Simulation summary

In the lab, AuGa (Pnma) shows a volume of 17.14 Å³/atom (diffraction). Within HISS, AuGa [Pnma] (remark: doubtful: it relaxed to a cell whose proportions differ from the given one's by over 8%) is found to have a V/N of 17.5 Å^3/atom. SnIn2Se2Te2 [I-4m2] was studied in r²SCAN, where its V/N equals 29.3 Å^3/atom. Within MS1, IrPt5 [C2/m] (at 16 GPa) is found to have a V/N of 14.0 Å^3/atom. SrLaPSe [R3m] was studied in LAK, where its V/N equals 30.4 Å^3/atom. Measurements on unstrained SnO2 (P42/mnm) find a volume of 11.92 Å³/atom (diffraction). SnO2 (tin(IV) oxide) [Fd-3m] (-2.4% uniaxial strain along [110]) was studied in SevenNet-0 (machine-learned potential), where its V/N equals 15.3 Å^3/atom. BaSrTaNbO6 [F-43m] was studied in SCAN+rVV10, where its V/N equals 13.3 Å^3/atom. BaSr2O3 [Immm] (Imm2 order) was studied in r2SCAN+D4, where its V/N equals 18.4 Å^3/atom. Within SevenNet-0 (machine-learned potential), Sc2PtAgAl4 [Amm2] is found to have a V/N of 17.9 Å^3/atom. In the lab, ZnV2O6 (C2) shows a volume of 11.07 Å³/atom (diffraction). ZnV2O6 (zinc metavanadate) [Amm2] was studied in GGA-PBEsol, where its V/N equals 14.9 Å^3/atom. LiLuNiSi [F-43m] was studied in r²SCAN, where its V/N equals 14.1 Å^3/atom. Ba2Fe2O5 (dibarium ferrite) [P4/mmm] was studied in GGA-PBEsol (remark: not the ground state; doubtful), where its V/N equals 13.3 Å^3/atom. HfS2 (hafnium(IV) sulfide) [Pca21] was studied in r²SCAN, where its V/N equals 19.6 Å^3/atom. Ge2SnSeTe2 [Immm] was studied in PET-OMat-S (machine-learned potential), where its V/N equals 27.4 Å^3/atom. Lu3O [P63/mcm] (-1.6% biaxial strain in the (10-10) plane) was studied in r²SCAN, where its V/N equals 21.0 Å^3/atom. Zr3Ru2Pt [P4/mmm] (+2% biaxial strain in the (001) plane) was studied in GGA-PBEsol, where its V/N equals 17.5 Å^3/atom. Within r²SCAN, YAgTe2 [P-3m1] is found to have a V/N of 28.9 Å^3/atom.